DFT results

HSE06 gives NbPd3 (P63/mmc) a computed band gap of 0.00 eV.

DD-r2SCANH gives inverse spinel magnesium orthotitanate (No. 74) a computed band gap of 5.41 eV.

optB86b-vdW predicts that NbRuSi2 (P4/nmm) has a computed band gap of 0.00 eV.

GW (G0W0 from PBE) predicts that AlN2Y (No. 156) has a computed band gap of 2.64 eV.

Experimentally, MoSe2 (3-layer polytype, R3m) has an optical gap of 1.51 eV (nanostructure, 2 layers, photoluminescence). r2SCAN+D3(BJ) gives 3R-molybdenum diselenide (-2.4% [0001] uniaxial strain, lateral dimensions fixed) a computed band gap of 0.86 eV.

Experiment gives TiO2 (I41/amd) a band gap of 3.2 eV (anatase). HSE06 gives anatase titanium dioxide a computed band gap of 3.64 eV.

PBEsol gives GeSi5Sn4 (No. 119) a computed band gap of 0.18 eV.

r2SCAN gives HfIn2MgO6 (No. 146) a computed band gap of 3.24 eV.

SOGGA gives PdPt2S4SeTe (No. 1) a computed band gap of 0.00 eV.

When unstrained ZrSe3 (ZrSe3 type, P21/m) is measured, the optical gap is 1.2 eV (optical absorption). rVV10 gives zirconium triselenide (No. 11) (-1% [010] uniaxial strain) (remark: doubtful: the gap is so narrow that the bands may be crossed or inverted) a computed band gap of 0.09 eV.

HSE06 gives CaAgInSe3 (Cm) a computed band gap of 1.29 eV.

HISS gives CaAu4ZnIn (I-4m2) a computed band gap of 0.00 eV.

r2SCAN+SOC predicts that CaCuAgIn (F-43m) has a computed band gap of 0.00 eV.

HSEsol gives AuPd2SbSn2 (No. 166) a computed band gap of 0.00 eV.

HSE06 gives Ti2NbNi (Cmmm) a computed band gap of 0.00 eV.

r2SCAN-L predicts that Ba2HfO4 (No. 55) has a computed band gap of 3.16 eV.

PBEsol+D3(BJ) gives AgAl3As2Te2 (P-4m2) (+1.6% biaxial strain in the (100) plane, other dimensions held) a computed band gap of 0.73 eV.

LDA gives InMgRhTi (No. 216) (lattice parameters set to MgTiRhAl values) a computed band gap of 0.67 eV.

HISS gives Pb3Se4Sn (No. 123) a computed band gap of 0.29 eV.

HSE06 predicts that LiNi7 (No. 225) has a computed band gap of 0.00 eV.

HSE06+D3(BJ) gives Mo3S8W (No. 187) a computed band gap of 1.21 eV.

r2SCAN predicts that LaPtSb (No. 186) has a computed band gap of 0.00 eV.

HSE06 predicts that Pb5SSe3Te (No. 107) (-1.5% [001] uniaxial strain) has a computed band gap of 0.72 eV.

HISS predicts that C4CrNb3 (No. 221) ((001)-plane biaxial strain: +2%) has a computed band gap of 0.00 eV.